Computed values

| formula | symmetry | system | observed | method | result |
|---|---|---|---|---|---|
| FeAlF5 | Immm, orthorhombic | - | - | DFT-LDA | largest spin moment on one atom 3.613 μB |
| LiCoAs | P4/nmm, tetragonal | neutral As on the Li site, 24-atom simulation cell, with respect to the elemental phases | - | GGA-PBEsol | formation energy 1.72 eV |
| BYNO | Fm-3m, cubic | - | volume 14.99 Å³/atom (diffraction) | GGA-PBE | volume 15.4 Å³ per atom |
| iron monotelluride | Cmme, orthorhombic | In substitutional on Fe, 1-in-16 doping, with -2.4% equibiaxial strain parallel to (001) | - | DFT-LDA | density of states within about 0.4 eV of the Fermi level 0.913 states/eV per atom; spin polarisation near the Fermi level -0.41 %; net spin moment of the cell 1.362 μB; largest spin moment on one atom 1.867 μB |
| WMo3 | Cmmm, orthorhombic | - | - | GGA-PBEsol | lattice constant a 3.138 Å; lattice constant b 4.437 Å; lattice constant c 8.882 Å |
| vacancy-ordered double perovskite Cs2SnCl6 | Fm-3m | - | a = 10.355 Å (powder, diffraction) | GGA-PBE | lattice constant a 10.71 Å |
| palladium | - | (1 1 0) surface plane, film thickness 12.3 Å | - | optB88-vdW | density of states within about 0.2 eV of the Fermi level 2.213 states/eV per atom |
| CoCrSi2 | P21, monoclinic | - | - | r2SCAN meta-GGA | density of states within about 0.2 eV of the Fermi level 0.476 states/eV per atom; spin polarisation near the Fermi level -32.77 %; largest spin moment on one atom 0.844 μB |
| face-centered cubic zirconium | - | (1 1 1) surface plane, film thickness 10.3 Å | - | GGA-PBEsol | mean distance to the nearest neighbour 3.046 Å; distance between the film's outermost nuclei 7.495 Å; shortest distance between two atoms 3.046 Å |
| HfTiRuCu | P4mm | (110) surface, 4.4 Å film | - | GGA-PBE | work function 3.57 eV |
| FeGa | Pm-3m | (110) surface, 10.2 Å film | - | r2SCAN meta-GGA | density of states within about 0.2 eV of the Fermi level 0.614 states/eV per atom; spin polarisation near the Fermi level -41.00 %; largest spin moment on one atom 2.834 μB |
| Mg5ZnO6 | Cm | neutral Mg vacancy (site 5 of 5), 36-atom cell | - | r2SCAN meta-GGA | net spin moment of the cell 2 μB; largest spin moment on one atom 0.183 μB |